Compound; Symmetry; Case; Method; Remark; Result; measured
Cd5SeTe4; C2/m; -; PBE; -; average nearest-neighbor distance at the 6-coordinate Cd site 3.024 Å; -
gallium(III) phosphide; R-3m; -; PBEsol; -; bulk modulus B 76 GPa; GaP (cubic, F-43m): bulk modulus = 89 GPa
LiPt2 intermetallic; Fd-3m; -; PET-OMAD-S (machine-learned potential); -; bulk modulus B 156 GPa; -
manganese iron aluminum antimonide MnFeAlSb; P21; +1.5% uniaxial strain along [001]; PBE; -; atomic volume 15 Å3/atom; -
Ba2H3NO6; P-62m; +2% uniaxial strain along [0001]; PBE+D3(BJ); doubtful; hole effective mass (harmonic mean over directions) 1.529 m_0; -
CuAu-ordered AlGaN2; -; -; HSE06; -; calculated energy band gap 4.1 eV; -
titanium chromium carbide TiCrC2; P4/mmm; -; LDA; "not the ground state; doubtful"; atomic volume 9 Å3/atom; -
ScGaAlN3; Imm2; -; PBE; -; atomic volume 10 Å3/atom; -
TiSi2O6; C2; -; GLLB-SC; doubtful; me* 6.18 m_0; -
GeSc2TiO6; R3; -; MACE-MPA-0 (machine-learned potential); -; bulk modulus B 139 GPa; -
ZrFe4Al8; I4/mmm; spins ferromagnetic; LDA; doubtful: it includes the strain energy of another functional's geometry; formation enthalpy -0.5 eV/atom; -
titanium nickel silicide Ti3NiSi4; Pm; +0.75% uniaxial strain along [001]; LDA; -; calculated energy band gap 0.0 eV; -
L12 NbRu3; Pm-3m; at 7.5 GPa; PBEsol; -; "length of lattice vector a 3.817 Å; density ρ 11.83 g/cm3; average nearest-neighbor distance ⟨dNN⟩ 2.699 Å; shortest Ru–neighbor distance in the first coordination shell 2.699 Å; maximum first-shell Ru–neighbour separation r_max 2.699 Å; volumetric strain -2.395 %"; -
Zn4GeSiO8; I-4; -; rigid-ion Morse (force field); -; "elastic stiffness coefficient c44 69.06 GPa; νH 0.363; polycrystalline longitudinal sound velocity 6.218 km s⁻¹; transverse elastic wave velocity in the polycrystal 2.883 km s⁻¹; θD^el 425.9 K"; -
Mo6GaBi; Pm-3; -; PET-OMAD-S (machine-learned potential); -; atomic volume 16 Å3/atom; -
Ti2Ru3RhAl2 intermetallic; P4/mmm; +2% biaxial strain in the (001) plane, other dimensions held; PBEsol; -; "density of states within about 0.2 eV of the Fermi energy 0.373 states/eV per atom; total energy per atom referenced to zero strain 15.88 meV atom⁻¹; half-trace of the in-plane stress tensor (compression negative) 9.617 GPa"; -
MnOsPtGa intermetallic; R3m; +3% uniaxial strain along [0001]; PBE; -; strain averaged over the two transverse directions -0.770 %; -
cadmium manganese sulfide CdMnS2; C2/m; +1% biaxial strain in the (001) plane; LDA; -; total magnetic moment per atom 0.0 μB per atom; -
Ti2CuAl; Cmmm; at 2 GPa; PBE; -; "density of states within about 0.2 eV of the Fermi energy 1.036 states/eV per atom; mean Fermi velocity ⟨vF⟩ 3.008 10⁵ m/s"; -
rubidium indium sulfide RbInS2; I4/mcm; -; HSE06@PBE; -; calculated smallest direct gap 3.164 eV; -
tetragonal silicon disulfide; I-42d; -1.5% uniaxial strain along [100]; PBEsol; -; "unit-cell edge length c 8.711 Å; density ρ 2.374 g/cm3; average nearest-neighbor distance ⟨dNN⟩ 2.140 Å; shortest Si–neighbor distance in the first coordination shell 2.140 Å; maximum first-shell Si–neighbour separation r_max 2.141 Å; strain averaged over the two transverse directions 0.274 %"; "unstrained SiS2 (I-42d): a = 5.42, c = 8.718 Å (diffraction); unstrained SiS2 (Ibam): density = 2020 kg/m³ (298 K)"
TaNb2P3; Imm2; -; PBEsol; -; atomic volume 16 Å3/atom; -
monoclinic sodium hydroxide; -; +1% biaxial strain in the (001) plane; HSE06; -; calculated energy band gap 4.8 eV; -
lithium thallium tin arsenide LiTlSnAs2; P-4m2; -; MACE-MPA-0 (machine-learned potential); -; lowest q = 0 optical phonon frequency ν_opt (minus sign if imaginary) 41.54 cm-1; -